Simulation summary

| Crystal | Symmetry | System | Functional | Result | experiment |
|---|---|---|---|---|---|
| Ta2Nb3V | R-3m | - | DFT (r2SCAN) | formation energy per atom 0.07 eV atom⁻¹ | - |
| orthorhombic Ga5PAs4 | Imm2 | - | HISS+SOC | volume 21.9 Å³/atom | - |
| NiAs-type TiS | - | - | OFR2 | volume 14.6 Å³/atom | volume 15.18 Å³/atom (diffraction) |
| orthorhombic ZrIr2In | Pmmm | - | vdW-DF3-opt1 | volume 17.1 Å³/atom | - |
| tetragonal MgHgSe2 | I-42d | uniaxial [001] strain of +1% | DFT (PBEsol) | frequency of the lowest Γ-point optical mode (negative values denote imaginary frequencies) 28.12 cm^-1 | - |
| tetragonal Ba2GaTaO6 | P4/mmm | - | SCAN | theoretical smallest direct gap 2.040 eV | - |
| hexagonal Au3Ag | P-6m2 | - | TM | volume 17.0 Å³/atom | - |
| tetragonal KAlSe2 | I4/mcm | - | DFT (LDA) | directionally averaged hole effective mass (harmonic mean) 0.736 mₑ | - |